Calculated properties

Experimentally, Al2O3 (R-3c) has a volume of 8.50 Å³/atom (diffraction). We ran DFT-r2SCAN on Al2O3 (C2/m) and found that its atomic volume is 10.8 Å³/atom.
When C6Mo2NbTi3 (C2/m) is calculated with DFT-r2SCAN, the atomic volume is 10.3 Å³/atom.
We ran DFT-r2SCAN on CuLi2Si2 (I41/amd) and found that its atomic volume is 14.1 Å³/atom.
We ran r²SCAN+rVV10 on C3Lu4 (I-43d) and found that its atomic volume is 15.4 Å³/atom.
In the lab, Gd2O3 (Ia-3) shows a volume of 15.70 Å³/atom (diffraction). When Gd2O3 (P-1) is calculated with DFT-r2SCAN, the atomic volume is 14.4 Å³/atom.
When HfO8PbV2 (P-1) is calculated with DFT-r2SCAN, the atomic volume is 12.3 Å³/atom.
When C3Mo2Zr2 (C2/m) is calculated with DFT-r2SCAN, the atomic volume is 13.2 Å³/atom.
We ran DFT-HSE06 on AgAlAs2K2 (Ibam) and found that its atomic volume is 27.8 Å³/atom.
When Br4Cl2LuSc (C2/m) is calculated with r²SCAN+rVV10, the atomic volume is 29.7 Å³/atom.
Experiment gives LaCrO3 (Pnma) a volume of 11.71 Å³/atom (diffraction). We ran r²SCAN+U on LaCrO3 (Pnma) and found that its atomic volume is 11.8 Å³/atom.
Experiment gives Lu2O3 (Ia-3) a volume of 14.04 Å³/atom (diffraction). When Lu2O3 (Ia-3) is calculated with DFT-r2SCAN, the atomic volume is 14.1 Å³/atom.
When Rb3NiO2(O2) (C2/m) is calculated with r²SCAN+U, the atomic volume is 20.3 Å³/atom.
When Hf3O10Pt2 (C2/m) is calculated with r²SCAN0, the atomic volume is 12.1 Å³/atom.
In the lab, AlBO3 (R-3c) shows a volume of 7.91 Å³/atom (diffraction). We ran DFT-r2SCAN on AlBO3 (Cc) and found that its atomic volume is 10.1 Å³/atom.
When MgHgZnP2 (I41/acd) is calculated with DFT-r2SCAN, the atomic volume is 21.3 Å³/atom.
We ran DFT-r2SCAN on BCoO3 (Pbca) and found that its atomic volume is 7.7 Å³/atom.
When BaGe2Ni2 (I4/mmm) is calculated with DFT-r2SCAN, the atomic volume is 20.3 Å³/atom.
We ran r²SCAN+D4 on Si2Zn (P63/mmc) and found that its atomic volume is 23.1 Å³/atom.
When AgCu4Na3O8 (C2/m) is calculated with r²SCAN+U, the atomic volume is 11.5 Å³/atom.
When CaCuZn2 (Cmcm) is calculated with DFT-r2SCAN, the atomic volume is 18.4 Å³/atom.
In the lab, SrSi2 (P4332) shows a volume of 23.04 Å³/atom (diffraction). When SrSi2 (P42/mmc) is calculated with DFT-r2SCAN, the atomic volume is 23.0 Å³/atom.
When In4LiP3Te2 (I-4m2) is calculated with r²SCAN+rVV10, the atomic volume is 28.0 Å³/atom.
We ran DFT-r2SCAN on MoNb2Se6V (P6322) and found that its atomic volume is 20.2 Å³/atom.
When ScSbSe3 (P63/m) is calculated with r²SCAN+rVV10, the atomic volume is 29.9 Å³/atom.